Simulation summary

Formula	Symmetry	System	experiment	Theory	Result
barium zinc fluoride (BaZnF4)	Cmc21, orthorhombic	-	volume = 14.93 Å³/atom (290 K, diffraction)	DFT-PBEsol	cell volume per atom 14.8 Å³/atom
zircon-type ZrSiO4	-	-	C33 = 489.3 GPa (zircon, single crystal, 298 K, nonmetamict), C44 = 113.1 GPa (single crystal, 295 K, adiabatic), C66 = 48.5 GPa (zircon, single crystal, nonmetamict)	DFT (LDA)	single-crystal elastic constant C33 492 GPa; single-crystal elastic constant C44 108 GPa; single-crystal elastic constant C66 46.7 GPa
zinc monoarsenide (ZnAs)	Pbca, orthorhombic	-	-	OFR2	E_f -0.17 eV atom⁻¹
AlB2-type LuB2	P6/mmm	-	-	LAK	E_f -0.69 eV atom⁻¹
1T-vanadium diselenide	-	-	a = 3.361, c = 6.101 Å (X-ray diffraction)	r²SCAN-L	lattice parameter a 3.427 Å; c 6.368 Å
tetragonal CsAuCl3 perovskite	-	-	volume = 30.49 Å³/atom (diffraction)	DFT-PBE	cell volume per atom 32.9 Å³/atom
AgIO3	Pca21	-	band gap = 3.4 eV (approximate value)	revPBE	theoretical VBM–CBM gap 2.51 eV
L21 Ni2TiGa	-	-	a = 5.88 Å (diffraction)	DFT (LDA)	lattice parameter a 5.748 Å
KCu4AsS4	P21	-	-	DFT-r2SCAN	crystal cohesive energy 3.57 eV atom⁻¹
Li2PbGeS4	I-42m, tetragonal	at the r²SCAN equilibrium geometry	-	evGW0	theoretical minimum direct energy gap 3.69 eV
IrSn2	Fm-3m, cubic	-	a = 6.338 Å (fluorite type)	r²SCAN0	lattice parameter a 6.308 Å
type-a potassium copper fluoride	-	-	ordered moment = 0.48 μB (polytype a, for Cu)	optB88-vdW	spin moment per Cu atom 0.59 μ_B
chalcopyrite zinc tin phosphide	-	-	electronic permittivity = 8.08 (chalcopyrite, 300 K)	r²SCAN+D3	optical dielectric constant 10.5
calcium zinc oxysulfide (CaZnOS)	P63mc, hexagonal	-	-	DFT (LDA)	cell volume per atom 16.3 Å³/atom
KV4O10	Cmcm, orthorhombic	-	a = 3.678, b = 11.612, c = 18.633 Å (diffraction, on the paper's own axes)	revTPSS	lattice parameter a 3.680 Å; b lattice parameter 11.554 Å; c 19.078 Å
ErPdSb	F-43m	-	a = 6.472 Å (single crystal, single-crystal X-ray diffraction)	LAK	lattice parameter a 6.625 Å